Calculated properties

[r²SCAN+D3(BJ)] NOF in P212121 (remark: doubtful: it relaxed to a cell whose proportions differ from the given one's by over 8%; without LO-TO splitting): highest phonon wavenumber at q = 0 (without LO–TO splitting) = 2051 cm^-1
[MACE-MPA-0 (machine-learned potential)] CsCl3 in R-3m (remark: without LO-TO splitting): highest phonon wavenumber at q = 0 (without LO–TO splitting) = 300 cm^-1
[DFT (r2SCAN)] Pb2ZnBeAs4 in I-42m (remark: without LO-TO splitting): highest phonon wavenumber at q = 0 (without LO–TO splitting) = 467 cm^-1
[DFT (r2SCAN)] HfIr2Ga in I4/mmm (remark: without LO-TO splitting): highest phonon wavenumber at q = 0 (without LO–TO splitting) = 197 cm^-1
[PBEsol+SOC] In2Al2AsBi3 in P3m1, using the In2Al2AsSb3 cell parameters (remark: without LO-TO splitting): highest phonon wavenumber at q = 0 (without LO–TO splitting) = 352 cm^-1
[PET-OMAD-S (machine-learned potential)] Al2BaSe2Te2 in Cccm (remark: without LO-TO splitting): highest phonon wavenumber at q = 0 (without LO–TO splitting) = 389 cm^-1
[DFT (r2SCAN)] In4IrCuSr2 in Amm2 (remark: without LO-TO splitting): highest phonon wavenumber at q = 0 (without LO–TO splitting) = 157 cm^-1
[hybrid DFT (HSE06)] BeHg3Te4 in I-42m (remark: without LO-TO splitting): highest phonon wavenumber at q = 0 (without LO–TO splitting) = 421 cm^-1
[DFT-PBEsol] SrO in P63/mmc, initial space group P63/mmc (remark: without LO-TO splitting): highest phonon wavenumber at q = 0 (without LO–TO splitting) = 317 cm^-1 [experimental value: SrO (Fm-3m): highest zone-centre phonon 227 cm⁻¹ (infrared dielectric response)]
[DFT-PBEsol] Y3PdNiCuAl3 in P-6 (remark: without LO-TO splitting): highest phonon wavenumber at q = 0 (without LO–TO splitting) = 298 cm^-1
[r²SCAN+D3(BJ)] C2H6Zn in P21/c, pressure: 0.5 GPa (remark: without LO-TO splitting): highest phonon wavenumber at q = 0 (without LO–TO splitting) = 3115 cm^-1
[DFT (r2SCAN)] Na2CuSbS4 in I-42m (remark: without LO-TO splitting): highest phonon wavenumber at q = 0 (without LO–TO splitting) = 348 cm^-1